First-principles data

RbCl2 [I4/mmm], (110) plane strained biaxially by +1.5%; HISS; calculated minimum direct band gap 5.239 eV; energy relative to the unstrained structure 1.094 meV per atom; average in-plane normal stress (+ tensile, − compressive) 0.294 GPa
Ca3WO6 [P21/c], (100) plane strained biaxially by +1%; HSE06 hybrid DFT; calculated minimum direct band gap 4.936 eV; energy relative to the unstrained structure 1.785 meV per atom; average in-plane normal stress (+ tensile, − compressive) 2.412 GPa
Sn2Zn2SeTe3 [P3m1]; r2SCANh; calculated minimum direct band gap 1.583 eV
2H-CuGaO2 [P63/mmc]; PBEsol+D3(BJ); calculated minimum direct band gap 1.666 eV [measured: CuGaO2 (Pna21): band gap 1.47 eV (powder, diffuse reflectance absorption edge)]
Ba2BiTaO6 [C2/m], -1.5% biaxial strain in the (010) plane; DFT-LDA; calculated minimum direct band gap 2.430 eV [measured: Ba2BiTaO6 (R-3): band gap 3.2 eV (film, 40 nm, optical absorption)]
InGa2TeSe2, two-dimensional (2D) nanosheet; WC; calculated minimum direct band gap 1.213 eV
MgZn2Cl6 [C2/m], -1.5% biaxial strain in the (001) plane; HSE06 hybrid DFT; calculated minimum direct band gap 6.090 eV
Sn2Mg2SeTe3 [P3m1]; HSE06 hybrid DFT; calculated minimum direct band gap 0.894 eV
PAt3 [R-3], (0001) plane strained biaxially by +1.5%; rev-vdW-DF2; calculated minimum direct band gap 1.381 eV
orthorhombic SiP [Cmc21]; HSE12s; calculated minimum direct band gap 1.929 eV [measured: band gap 1.71 eV]
K2HgSnS4 [C2]; TASK; calculated minimum direct band gap 3.100 eV
Ca2AlBiO6 [Fm-3m]; HSE06 hybrid DFT; calculated minimum direct band gap 2.445 eV
reidite (ZrSiO4) [I41/a], (110) plane strained biaxially by +1.5%; CAM-B3LYP; calculated minimum direct band gap 9.427 eV
NaSrCoH6 [F-43m]; B3PW91; calculated minimum direct band gap 4.583 eV
ZrClI3 [P63mc]; TPSS; calculated minimum direct band gap 2.889 eV
C18H14O2Se2 [P-1], at 2 GPa; HSEsol; calculated minimum direct band gap 1.341 eV
ScSn2TaO6 [P4/mmm]; HSE06 hybrid DFT; calculated minimum direct band gap 2.502 eV
C8H6N2S6 [P21/c]; DFT-LDA; calculated minimum direct band gap 0.777 eV
C8H10N2O6 [P1], at 4.5 GPa; PBEsol+D3(BJ); calculated minimum direct band gap 2.121 eV
CdAl4Se7 [C2/c]; HSE06 hybrid DFT; calculated minimum direct band gap 1.838 eV
NaLiSnF6 [P312]; DFT-LDA; calculated minimum direct band gap 4.827 eV
4BS (Pb5SO8), (001)-plane biaxial strain: +2%, cell clamped out of plane; GW (G0W0@PBE); calculated minimum direct band gap 3.220 eV
ScSeCl7 [P1], on the lattice of AlSeCl7; DFT-LDA; calculated minimum direct band gap 2.740 eV
Cs2ZnSi [Cmcm], (001) plane strained biaxially by -2%; HSEsol+SOC; calculated minimum direct band gap 0.986 eV; directionally averaged hole effective mass (harmonic mean) 0.584 m_0